First-principles data

| compound | space group | case | functional | remark | result | measured |
|---|---|---|---|---|---|---|
| rhombohedral TiWN₂ | R-3m, #166 | external pressure of 16 GPa | DFT (PBEsol) | - | unit-cell parameter a 2.938 Å; unit cell dimension c 14.82 Å; theoretical density 11.68 g/cc; ⟨dNN⟩ 2.080 Å; shortest Ti–X distance (X in the first shell) 2.062 Å; distance from Ti to its farthest first-shell neighbor 2.062 Å | - |
| tetragonal Ca₅OTe₄ | I4/mmm, #139 | - | SevenNet-l3i5 (machine-learned potential) | without LO-TO splitting | highest Γ-point phonon frequency 442 cm^-1 | - |
| tetragonal Sn₂CGe | P-4m2, #115 | - | PET-OMat-S (machine-learned potential) | - | formation enthalpy 0.6 eV atom⁻¹ | - |
| zinc blende gallium nitride | - | - | DFT (PBEsol) | - | volume per atom 12 A^3/atom | GaN (P63mc): volume 11.52 Å³/atom (diffraction) |
| trigonal HfNbAlC | P-3m1, #164 | lattice fixed to that of TiNbAlC | DFT (PBEsol) | - | ⟨dNN⟩ 2.317 Å; Hf-site bond length averaged over the 3 nearest neighbours 2.180 Å | - |
| rock salt rubidium bromide | - | - | DFT (PBEsol) | - | unit-cell parameter a 6.848 Å; theoretical density 3.421 g/cc; ⟨dNN⟩ 3.424 Å; shortest Rb–X distance (X in the first shell) 3.424 Å; distance from Rb to its farthest first-shell neighbor 3.424 Å | a = 6.854 Å (298 K), density 3.35 g/cm³ (single crystal, 300 K) |
| tetragonal PbZn₄Se₅ | I4/mmm, #139 | - | PET-OMat-S (machine-learned potential) | - | volume per atom 22 A^3/atom | - |
| orthorhombic NbRuO₄ | Cmmm, #65 | under biaxial strain of +0.5% in the (010) plane | r2SCAN meta-GGA | - | strain energy per atom 1.008 meV atom⁻¹; mean in-plane normal stress in the tension-positive convention 3.273 GPa | - |
| monoclinic Sr₃Mg₂Ni₈Sn | C2/m, #12 | - | DFT (PBE) | - | magnetic moment per atom 0.0 μB/atom | - |
| VSSe | - | freestanding sheet, lattice fixed to that of MoSSe | DFT-LDA | doubtful | electron work function 5.9 eV | - |
| monoclinic GeSi₃C₃Sn | Cm, #8 | [100] axis strained uniaxially by +1% | r2SCAN meta-GGA | - | theoretical direct band gap 0.352 eV | - |
| Mo₃S₅Te | - | freestanding sheet, ε_biax = +0.5% in plane | DFT (PBEsol) | - | ⟨dNN⟩ 2.428 Å; thickness d from the bottommost to the topmost atom 3.486 Å; shortest Te–X distance (X in the first shell) 2.701 Å; distance from Te to its farthest first-shell neighbor 2.701 Å | - |
| monoclinic Nb₂W₂As₃P₅ | Cm, #8 | [010] axis strained uniaxially by -2% | DFT (PBEsol) | doubtful: the average over energy may be far from the value at the Fermi level itself, and can even change the other way | density of states within about 0.4 eV of the Fermi energy 0.277 states/eV per atom | - |
| CuAlSSe | R3m | - | PET-MAD-S 1.6 (machine-learned potential) | - | lowest zone-center optical phonon frequency (negative if imaginary) 60.55 cm^-1 | - |
| CdGeNSb | P3m1 | - | DFT (PBE) | without LO-TO splitting | highest Γ-point phonon frequency 615 cm^-1 | - |
| GeSb₂Se₄ | - | freestanding sheet, uniaxial strain εyy = -1%, y in-plane and ⊥ shortest lattice vector | HSEsol | doubtful | electron affinity χ 4.8 eV | - |
| rhombohedral Mg₂GeSiO₆ | R3, #146 | - | r2SCAN meta-GGA | - | CBM effective mass 0.41 m_0 | - |
| monoclinic AuCu₃In₄ | P2/m, #10 | - | DFT (PBE) | - | density of states within about 0.2 eV of the Fermi energy 0.445 states/eV per atom | - |
| trigonal In₂Ga₄NSb₅ | P3m1, #156 | - | DFT-LDA | - | density of states within about 0.4 eV of the Fermi energy 0.203 states/eV per atom | - |
| orthorhombic HfNbTi₂O₈ | Pmmm, #47 | external pressure of 8 GPa | DFT (PBEsol) | - | volume per atom 11 A^3/atom | - |
| CuPt-type In₀.₅Ga₀.₅P | - | - | WC | - | volume per atom 23 A^3/atom | - |
| MoSSe | - | freestanding sheet | DFT (PBE) | - | lowest zone-center optical phonon frequency (negative if imaginary) 148.2 cm^-1 | - |
| Mg4AlNbO8 | I-4 | +3.38% shear strain between [001] and [100] | HSE06@PBE | - | theoretical VBM–CBM gap 5.1 eV | - |
| BN | F-43m | - | HSE06 hybrid DFT | - | theoretical VBM–CBM gap 5.9 eV | band gap 6.2 eV (zincblende, 298 K) |
| orthorhombic CdHgSTe | Pmm2, #25 | - | r2SCAN meta-GGA | doubtful: the gap is so narrow that the bands may be inverted | CBM effective mass 0.03 m_0 | - |
| orthorhombic In₃P₂Sb | Imm2, #44 | - | r2SCAN meta-GGA | - | theoretical VBM–CBM gap 0.3 eV | - |
| orthorhombic ordered RuGe₀.₅Si₀.₅ | Pmn2₁, #31 | lattice fixed to that of Ni₂GeSi | DFT (PBEsol) | - | density of states within about 0.2 eV of the Fermi energy 0.776 states/eV per atom | - |
| monoclinic GaAlO₃ | Cm, #8 | - | GW (G₀W₀@PBEsol) | - | theoretical VBM–CBM gap 5.1 eV | GaAlO3 (alloy, R-3c): band gap 6.45 eV (film, XPS energy-loss onset) |
| orthorhombic Mn₃Bi₂O₈ | Cmce, #64 | - | PBE+U | - | magnetic moment per atom 0.8 μB/atom | - |
| tetragonal ZrNb₂N₃ | I4/mmm, #139 | - | rev-vdW-DF2 | - | density of states within about 0.2 eV of the Fermi energy 0.382 states/eV per atom | - |
| monoclinic Ni₃Sn₂Bi₂ | C2/m, #12 | under biaxial strain of +4.5% in the (001) plane | r2SCAN meta-GGA | - | unit-cell parameter a 13.05 Å; cell length b 4.288 Å | - |
| trigonal Ti₂Si₃C₅ | P3m1, #156 | external pressure of 20 GPa | DFT (PBEsol) | - | volume per atom 10 A^3/atom | - |